DFT results

When Zn<sub>2</sub>PbS<sub>2</sub>Se (P3m1) is calculated with SevenNet-0 (machine-learned potential), the formation energy is -0.63 eV per atom. When Be<sub>2</sub>Na<sub>2</sub>O<sub>3</sub> (P2<sub>1</sub>/c) is calculated with GGA-PBE, the theoretical band gap is 4.44 eV. When ordered In<sub>0.75</sub>Ga<sub>0.25</sub>S (I-42m) is calculated with GGA-PBE (remark: doubtful: the gap is so narrow that the bands may be inverted), the electron effective mass m* is 0.35 m0. We ran optB86b-vdW on a two-dimensional crystal of PtHfS<sub>2</sub>Te<sub>2</sub> (+3% uniaxial strain in its plane, at right angles to a shortest lattice vector) and found that its strain energy is 3.198 meV atom⁻¹ and its uniaxial stress as force per unit width (positive for tension) is 0.965 N/m. We ran GGA-PBE on RuNbCN (P3m1) and found that its N(E) within ~0.2 eV of E<sub>F</sub> is 0.642 states/eV per atom, its ⟨v<sub>F</sub>⟩ is 2.998 10⁵ m/s, its direction-averaged Drude plasma frequency is 4.212 eV, its ω<sub>p</sub> (basal plane) is 4.727 eV, its unscreened plasma frequency along c is 2.922 eV and its product of resistivity and electron mean free path, averaged over directions is 9.215 10⁻¹⁶ Ω m². When SnSiO4 (P-6m2) is calculated with MACE-MPA-0 (machine-learned potential) (remark: without LO-TO splitting), the maximum zone-center phonon frequency (no LO-TO splitting) is 1125 cm-1. When wurtzite BP is calculated with r²SCAN, the elastic tensor component C<sub>33</sub> is 477.8 GPa, the elastic tensor component C<sub>44</sub> is 143.9 GPa, the ν<sub>VRH</sub> is 0.119, the hardness (Vickers, empirical estimate) is 26.27 GPa, the polycrystalline longitudinal sound velocity is 11.64 km s⁻¹ and the shear sound speed (polycrystalline) is 7.657 km s⁻¹. Experimentally, BP (F-43m) has a Poisson's ratio of 0.19 and a Knoop hardness of 3200 kgf/mm² (100 g load). We ran MACE-MPA-0 (machine-learned potential) on Ni<sub>2</sub>SrAs<sub>2</sub> (I4/mmm) and found that its formation energy is -0.66 eV per atom. We ran SCAN on Ag<sub>4</sub>Ni<sub>3</sub> (I4/mmm) (remark: doubtful: it includes the strain energy of another functional's geometry) and found that its formation energy is 0.20 eV per atom. We ran r²SCAN on ScAgO<sub>2</sub> (P4/mmm) (remark: doubtful) and found that its N(E) within ~0.2 eV of E<sub>F</sub> is 0.238 states/eV per atom. When Co (Fm-3m) is calculated with CHGNet 0.3.0 (machine-learned potential), the volume per atom is 10.8 Å3/atom. In experiments on Co (Fm-3m), the volume is 11.13 Å³/atom (291 K, diffraction). We ran GGA-PBEsol on cubic AlLaO<sub>3</sub> (Pm-3m) (+0.5% biaxial strain in the (001) plane) and found that its volumetric mass density is 6.600 g/cm^3, its average nearest-neighbor distance is 2.041 angstrom, its minimum first-shell coordination distance d<sub>min</sub> of Al is 1.877 angstrom, its maximum first-shell bond length around aluminum is 1.893 angstrom and its strain perpendicular to the (001) plane is -0.352 %. Experimentally, unstrained AlLaO3 (rhombohedral perovskite, R-3c) has a density of 6.51 g/cm³. When ZnCoO<sub>2</sub> (P1) is calculated with GGA-PBE, the formation energy is -1.01 eV per atom. When Mo<sub>5</sub>W (C2/m) (+1% biaxial strain in the (100) plane) is calculated with MACE-MPA-0 (machine-learned potential), the volume per atom is 15.9 Å3/atom. When NbCrZn4 (P63/mmc) is calculated with GGA-PBE, the max. atomic spin moment m<sub>s</sub> is 2.900 μB. When Co<sub>5</sub>Ir<sub>5</sub>Ru<sub>2</sub> (P3m1) (-2.25% biaxial strain in the (0001) plane) is calculated with GGA-PBEsol (remark: doubtful), the N(E) within ~0.4 eV of E<sub>F</sub> is 1.163 states/eV per atom, the max. atomic spin moment m<sub>s</sub> is 1.594 μB and the strain energy is 28.24 meV atom⁻¹.